DFT results

* monoclinic Pt2SnO6 (space group C2/m), +1.5% shear, axes [001] and [010]: SevenNet-l3i5+D3(BJ) (machine-learned potential) energy relative to the unstrained structure 0.369 meV/atom, shear stress component 0.626 GPa
* tetragonal Ga2Al2ScN5 (space group I-4m2), (001) plane strained biaxially by +1%: DFT (PBEsol) energy relative to the unstrained structure 1.562 meV/atom, average in-plane stress (tensile positive) 2.210 GPa
* TiW2Ge2 (space group P4/mbm): DFT (PBEsol) mean density of states in a window of roughly ±0.2 eV centred on EF 0.675 states/eV per atom
* monoclinic ordered ZnSe0.2Te0.8 (space group Cm): HSE06 hybrid DFT computed direct band gap 2.116 eV
* hexagonal SiO2 (silica) (space group P6322): PET-OMat-S (machine-learned potential) mean atomic volume 16 Å³ per atom; vs experiment: SiO2 (P3121): volume = 12.62 Å³/atom (diffraction)
* tetragonal GaInNa2Te4 (space group I-42m): SCAN+rVV10 mean atomic volume 35 Å³ per atom
* trigonal RuCoIr2Si2 (space group P3m1): r2SCAN-L (remark: doubtful: it includes the strain energy of another functional's geometry) ΔHf -0.3 eV per atom
* orthorhombic ordered In0.5Al0.5N (space group Pca21): DFT (PBEsol) conduction-band effective mass 0.19 m₀
* BaSrZn6In (space group P-3m1), P-3m1 order with 100% unlike pairs: DFT (PBEsol) mean density of states in a window of roughly ±0.4 eV centred on EF 0.476 states/eV per atom, Hill-averaged shear modulus GH 13.10 GPa, Hill-averaged Young's modulus 36.05 GPa, maximum phonon frequency at Γ (simulation cell) 166.9 1/cm, energy relative to the ordered P3m1 structure 0.796 meV/atom, νH 0.376
* Ca (space group I4/mmm): PBEsol+D3 (remark: doubtful) mean atomic volume 40 Å³ per atom; vs experiment: Ca (Fm-3m): volume = 43.34 Å³/atom (diffraction)
* tetragonal LiNi8 (space group I4/mmm): r2SCAN meta-GGA transverse elastic wave velocity in the polycrystal 3.288 km/s, Debye characteristic temperature from elastic data 497.2 K
* 4H-germanium (space group P63/mmc): r2SCAN meta-GGA computed Eg 0.3 eV